formula	space group	case	functional	remark	result	expt.
tetragonal AlNbTi2	P4/mmm, tetragonal	at the lattice parameters of Ti2MoAl	mBEEF	-	DOS within ~0.2 eV of EF 0.953 states/eV per atom; average Fermi velocity 3.646 10⁵ m/s	-
MgTaRh2	P4/mmm	-	optPBE-vdW	-	DOS within ~0.2 eV of EF 0.888 states/eV per atom; average Fermi velocity 3.200 10⁵ m/s	-
trigonal AuInNi2Sn4	P-3m1, trigonal	biaxially strained by +1% in the (11-20) plane, cell otherwise fixed	HSE	-	DOS within ~0.2 eV of EF 0.367 states/eV per atom; E_strain 2.634 meV atom⁻¹; average of the two in-plane principal stresses (tension taken as positive) 1.944 GPa	-
trigonal AuCoPd2Sn4	P-3m1, trigonal	-	r²SCAN	-	DOS within ~0.2 eV of EF 0.553 states/eV per atom	-
tetragonal Co3PtY4	P4/mmm, tetragonal	-	OFR2	-	DOS within ~0.2 eV of EF 0.429 states/eV per atom; near-EF spin polarization 20.42 %; maximum local spin moment 1.130 μ_B	-
L10 FeNi	-	-1.2% uniaxial deformation along [001]	PBEsol+SOC	-	DOS within ~0.2 eV of EF 0.646 states/eV per atom; maximum local spin moment 2.566 μ_B; magnitude of the largest atomic orbital magnetic moment 0.052 μ_B	unstrained FeNi (alloy, Fm-3m): ordered moment 2.6 μB (for Fe, neutron diffuse scattering)
FePt3	I4/mmm	-0.75% biaxial strain in the (001) plane	HSE	-	DOS within ~0.2 eV of EF 0.579 states/eV per atom; near-EF spin polarization -33.04 %; maximum local spin moment 3.733 μ_B	unstrained FePt3 (Pm-3m): ordered moment 3.3 μB (for Fe)
monoclinic AgCu2In5	Cm, monoclinic	(001) in-plane biaxial strain of -2.4%	rMS-RPBEl	doubtful: the k-mesh, or the interpolation on it, may be too coarse	DOS within ~0.2 eV of EF 0.334 states/eV per atom	-
PdGaCl6	P-1	-	MS-PBEl	-	DOS within ~0.2 eV of EF 0.628 states/eV per atom	-
HfMoO5	Amm2	at 2 GPa	LAK	doubtful: the average over energy may be far from the value at the Fermi level itself, and can even change the other way	DOS within ~0.2 eV of EF 0.383 states/eV per atom	-
trigonal In3Pt4Y2	P-3m1, trigonal	-	HLE17	-	DOS within ~0.2 eV of EF 0.480 states/eV per atom	-
Ba2HfTaO6	P4/mmm	+2% biaxial strain in the (110) plane, other dimensions held	LAK	-	DOS within ~0.2 eV of EF 0.265 states/eV per atom	-
tetragonal AlMo6Si	P4/mmm, tetragonal	-	r2SCAN-L	-	DOS within ~0.2 eV of EF 0.822 states/eV per atom	-
rhombohedral Pb2Se3	R-3c, rhombohedral	biaxially strained by +1% in the (0001) plane, cell otherwise fixed	LDA	-	DOS within ~0.2 eV of EF 0.910 states/eV per atom	-
cubic Fe4GaSc	F-43m, cubic	noncollinear tetrahedral spin configuration	HSE	-	DOS within ~0.2 eV of EF 0.538 states/eV per atom; maximum local spin moment 2.522 μ_B	-
monoclinic Ge4NiPd2Pt	Pm, monoclinic	+4.5% uniaxial deformation along [001]	MS2	-	DOS within ~0.2 eV of EF 0.336 states/eV per atom	-
Fe7Ni	Pmmm	-2.25% biaxial strain in the (001) plane	GGA-PBEsol	-	DOS within ~0.2 eV of EF 1.183 states/eV per atom; near-EF spin polarization -7.76 %; maximum local spin moment 2.495 μ_B; E_strain 14.36 meV atom⁻¹; average of the two in-plane principal stresses (tension taken as positive) -9.777 GPa	-
cubic AlCZr3	Pm-3m, cubic	-	WC	-	DOS within ~0.2 eV of EF 0.460 states/eV per atom	-
rhombohedral CHfNV	R3m, rhombohedral	-	r²SCAN	-	DOS within ~0.2 eV of EF 0.440 states/eV per atom; average Fermi velocity 4.076 10⁵ m/s	-
monoclinic Hg4PbS3Se2	C2/m, monoclinic	at the lattice parameters of PbCd4S3Se2	LDA	-	DOS within ~0.2 eV of EF 0.125 states/eV per atom	-
tetragonal LaPb2PtSi	I4mm, tetragonal	-	r²SCAN	-	DOS within ~0.2 eV of EF 0.270 states/eV per atom	-
rhombohedral Ag2Bi2CaLi2	R-3m, rhombohedral	-	TASK	-	DOS within ~0.2 eV of EF 0.114 states/eV per atom	-
tetragonal AgAuPt6	P4/mmm, tetragonal	biaxially strained by +3% in the (001) plane, cell otherwise fixed	r²SCAN	-	DOS within ~0.2 eV of EF 0.943 states/eV per atom; average of the two in-plane principal stresses (tension taken as positive) 12.12 GPa	-
orthorhombic AgAl4CoRu3	Fmm2, orthorhombic	(001) in-plane biaxial strain of +3.6%	GGA-PBEsol	doubtful: the average over energy may be far from the value at the Fermi level itself, and can even change the other way	DOS within ~0.2 eV of EF 0.791 states/eV per atom	-